compound & space group & case & experiment & method & remark & result \\
\hline
Hf2NbC2 & R-3m & - & - & DFT-PBEsol & - & density of states within about 0.2 eV of the Fermi level 0.670 states/eV per atom; elastic constant C11 361.1 GPa; elastic constant C12 76.23 GPa; elastic constant C13 99.65 GPa; elastic constant C33 339.1 GPa; elastic constant C44 10.07 GPa \\
NaPt2Se3 & No. 166 & - & - & PET-OMat-S (machine-learned potential) & - & volume 23.8 Å³ per atom \\
Ag4Se4Ti & No. 121 & - & - & DFT-PBEsol & - & calculated band gap 0.95 eV \\
iron monosilicide & No. 221 & - & bulk modulus 225 GPa (powder, experimental equation of state to 67 GPa) & DFT-PBEsol & - & bulk modulus 260 GPa \\
ZrCo2As2 & I4/mmm & - & - & DFT-HSE06 & - & net moment 0.34 μB per atom \\
AlGeInTe3 & No. 156 & - & - & DFT-r2SCAN & - & volume 28.2 Å³ per atom \\
AsBe2P3Sn2 & No. 5 & - & - & DFT-HSE06 & - & volume 20.3 Å³ per atom \\
Rb2NbSeBr3F2 & Fmm2 & - & - & DFT-r2SCAN & - & lowest optical phonon at the zone centre (negative if imaginary) -26.42 cm⁻¹; mean electronic relative permittivity 3.115; long-wavelength refractive index (mean over directions) 1.765 \\
BeGe2N4Zn & No. 82 & - & - & DFT-r2SCAN & - & mean electron mass 0.26 electron masses \\
CoTi2 & No. 139 & - & - & HISS & - & density of states within about 0.2 eV of the Fermi level 0.487 states/eV per atom; spin polarisation near the Fermi level 24.89 %; largest spin moment on one atom 1.704 μB \\
Ba2O6ScV & No. 225 & - & - & DFT-r2SCAN & - & energy of formation -3.27 eV per atom \\
Mn3Si & Pm-3n & - & Mn3Si (Fm-3m): volume 11.67 Å³/atom (diffraction) & AM05 & - & volume 10.5 Å³ per atom \\
PtS4Se2Sn2 & No. 12 & - & - & rVV10 & - & energy of formation -0.46 eV per atom \\
BaMgOPo & No. 186 & (0001) biaxial strain, ε = +2% & - & PET-MAD-S 1.6 (machine-learned potential) & without LO-TO splitting & top optical phonon 616 cm⁻¹ \\
InAl2P3 & I-4m2 & -1% biaxial strain in the (001) plane & - & DD-PBE0 & - & calculated smallest direct gap 2.430 eV \\
BIn2NP2 & No. 8 & - & - & SCAN+rVV10 & doubtful: the gap is so narrow that the bands may be crossed or inverted & calculated band gap 0.02 eV \\
cubic mercury(II) fluoride & - & - & - & rev-vdW-DF2 & - & calculated smallest direct gap 0.826 eV \\
CmNi2 & No. 227 & - & - & AM05+SOC & - & calculated band gap 0.00 eV \\
NbPt2 & No. 227 & - & - & DFT-r2SCAN & - & density 16.19 g/cm³; mean distance to the nearest neighbour 2.746 Å; lattice constant a 7.345 Å; mean distance from the Pt site to its 6 nearest neighbours 2.597 Å \\
AgLuO2 & No. 194 & - & - & r²SCAN+D3(BJ) & - & energy of formation -2.49 eV per atom \\
AlIn3Mg2Se8 & No. 166 & - & - & DFT-r2SCAN & - & volume 25.1 Å³ per atom \\
PdPtScY & No. 216 & - & - & DFT-PBEsol & - & lowest optical phonon at the zone centre (negative if imaginary) 61.89 cm⁻¹ \\
AlB2GaN4 & No. 6 & (010) biaxial strain, ε = -3% & - & DFT (LDA) & - & energy relative to the unstrained cell 33.36 meV/atom; mean in-plane stress, positive in tension -22.45 GPa \\
Au4InSrZn & No. 119 & - & - & DFT (LDA) & - & density of states within about 0.2 eV of the Fermi level 0.368 states/eV per atom \\